Simulation summary

Compound & Space group & System & experiment & Functional & Remark & Volume [Å³ per atom] \\
\hline
OsGa₂ & I4/mmm & - & - & PET-OMAD-S (machine-learned potential) & - & 14.0 \\
ordered BeSn₀.₅Si₀.₅As₂ & I4̄ & +1.6% biaxial strain in the (110) plane & - & vdW-DF-cx & - & 21.2 \\
chalcopyrite ZnSnAs2 & I-42d & +1% biaxial strain in the (001) plane & unstrained ZnSnAs2 (I-42d): volume = 25.04 Å³/atom (diffraction) & PET-MAD-S 1.6 (machine-learned potential) & - & 25.6 \\
HfRhPdAg & Pmmm & - & - & PBEsol & - & 15.7 \\
SrAu₂O₂ & I4₁/amd & - & - & r²SCAN+D3(BJ)-ATM & - & 17.3 \\
zinc-blende HgTe & - & +1.2% biaxial strain in the (001) plane & unstrained HgTe (F-43m): volume = 34.01 Å³/atom (diffraction) & rVV10 & - & 37.6 \\
AuMgBi & F-43m & at 3 GPa & - & HSE03 & - & 23.6 \\
Ra3CaO4 & Cmmm & - & - & r2SCAN & - & 21.1 \\
CdPdAu₆ & I4/mmm & at 2 GPa & - & PET-OMat-S (machine-learned potential) & - & 17.6 \\
TiCuAl & Imma & - & - & PBEsol & - & 14.2 \\
Ba2TaMnO6 & Fm-3m & - & - & PBEsol & not the ground state & 13.0 \\
ScB₃N₄ & P4̄m2 & - & - & r2SCAN & - & 7.6 \\
Ge₅Si & P3̄m1 & - & - & PBEsol & - & 22.3 \\
ordered GaAs₀.₈Sb₀.₂ & Imm2 & - & - & PBEsol & - & 23.8 \\
BiSeI & P6₃mc & - & BiSeI (Pnma): volume = 32.34 Å³/atom (293 K, diffraction) & r²SCAN+D3(BJ) & - & 34.8 \\
ordered Ba₀.₅Sr₀.₅PdZn & P3̄m1 & - & - & MS-B86bl & - & 25.8 \\